First-principles data

DyFeO3 (Pnma) by HSE06 → atomic volume 11.2 A^3/atom; vs lab value: volume 11.31 Å³/atom (293 K, diffraction)
pyrite-type osmium disulfide (Pa3̄) by B3LYP → atomic volume 15.5 A^3/atom; vs lab value: volume 14.79 Å³/atom (diffraction)
NdTe2 (P4/nmm) by r²SCAN+rVV10 → atomic volume 30.6 A^3/atom; vs lab value: volume 29.30 Å³/atom (diffraction)
rhombohedral boron carbide (R3̄m) by r²SCAN+D3 → atomic volume 7.3 A^3/atom